Computed values

[DFT-PBEsol] intermetallic Mg3Y3AuCu2 (10-10) surface (P-62m, #189), t_film = 19.2 Å: work function = 3.2 eV
[hybrid DFT (HSE06)] intermetallic IrRhCoCu (11-20) surface (P3m1, #156), t_film = 4.0 Å (remark: doubtful: it includes the strain energy of another functional's geometry): surface energy = 2.2 J/m2
[hybrid DFT (HSE06)] KTe (dipotassium ditelluride) (P6_3/mmc, #194): volume = 43 Å³/atom; vs lab value: volume = 42.70 Å³/atom (diffraction)
[hybrid DFT (HSE06)] Ga2AlN3 (Cc), C substituting for N (site 2 of 3), 1 in 24: lattice constant a = 9.460 Å, lattice constant b = 5.483 Å, lattice constant c = 6.019 Å, mean distance from the doped site to its 4 nearest neighbours = 1.983 Å, change in volume per atom = 0.632 %
[r²SCAN+rVV10] V3Se2 (vanadium selenide) (I4/mmm, #139): density of states within about 0.4 eV of the Fermi level = 0.720 states/eV per atom
[DFT-PBEsol] Cd4ZnSeTe4 (100) surface (I-4m2, #119), t_film = 9.0 Å: electron affinity = 3.9 eV
[DFT (LDA)] In7GaP5As3 (P3m1, #156), neutral P vacancy (site 3 of 5), 48-site supercell (remark: doubtful): net spin moment of the cell = 0.000 μB, largest spin moment on one atom = 0.000 μB
[PET-OMat-S (machine-learned potential)] intermetallic AuAg4In (C2/m, #12) (remark: without LO-TO splitting): top optical phonon = 144 cm-1